First-principles data

r2SCAN predicts that TaNbC2 (R-3m) (at 1.5 GPa) has a density of states within about 0.2 eV of the Fermi level of 0.324 states/eV per atom and a mean Fermi velocity of 7.867 10⁵ m/s.
PBEsol gives rock-salt zirconium monophosphide a density of states within about 0.2 eV of the Fermi level of 0.448 states/eV per atom and a mean Fermi velocity of 8.005 10⁵ m/s.
PBE gives rhombohedral FeRe₃Si₄ (No. 146) a density of states within about 0.2 eV of the Fermi level of 0.587 states/eV per atom.
GFN1-xTB (tight binding) predicts that rhombohedral SbB₃P₄ (No. 160) (under 3 GPa) has a density of states within about 0.2 eV of the Fermi level of 0.173 states/eV per atom.
PBEsol gives double perovskite WCoBa₂O₆ a density of states within about 0.2 eV of the Fermi level of 0.460 states/eV per atom, a spin polarisation near the Fermi level of -100 % and a largest spin moment on one atom of 2.551 μB. In the lab, WCoBa2O6 (Fm-3m) shows an ordered moment of 2 μB (cubic double perovskite, rock-salt ordered, powder, for Co, 2 K, neutron diffraction).
MS2 predicts that cubic lanthanum ferrite (LaFeO₃) (No. 221) has a density of states within about 0.2 eV of the Fermi level of 0.735 states/eV per atom, a spin polarisation near the Fermi level of -100 % and a largest spin moment on one atom of 0.849 μB. As measured, LaFeO3 (Pnma) has an ordered moment of 3.77 μB (powder, for Fe, time-of-flight neutron diffraction).
vdW-DF-cx predicts that tetragonal LaB₂C₂ (No. 127) (uniaxial strain ε = +1% along [110]) has a density of states within about 0.2 eV of the Fermi level of 0.197 states/eV per atom.
PBEsol predicts that monoclinic Ni₂Co₄Ru (No. 8) (under biaxial strain of +1.6% in the (010) plane) has a density of states within about 0.2 eV of the Fermi level of 1.291 states/eV per atom, a spin polarisation near the Fermi level of -34.45 %, a largest spin moment on one atom of 1.640 μB and a mean in-plane stress, positive in tension of 6.584 GPa.
PBEsol predicts that HfTaC2 (P-4m2) (+2% biaxial strain in the (100) plane, other dimensions held) has a density of states within about 0.2 eV of the Fermi level of 0.341 states/eV per atom, a mean Fermi velocity of 5.822 10⁵ m/s, an energy relative to the unstrained cell of 16.05 meV/atom and a mean in-plane stress, positive in tension of 8.566 GPa.
PBEsol gives PdCuSn2 (Pnnm) (on the lattice of AuCuSn2) a density of states within about 0.2 eV of the Fermi level of 0.440 states/eV per atom.
PBE predicts that tetragonal Bi₂MnCa (No. 119) (uniaxial strain ε = +1.5% along [100]) (remark: doubtful) has a density of states within about 0.2 eV of the Fermi level of 0.230 states/eV per atom.
WC predicts that trigonal Ni₂Co₄FeMn (No. 156) (+2% equibiaxial strain in (0001), other strain components zero) has a density of states within about 0.2 eV of the Fermi level of 1.124 states/eV per atom, a spin polarisation near the Fermi level of -34.89 % and a largest spin moment on one atom of 2.517 μB.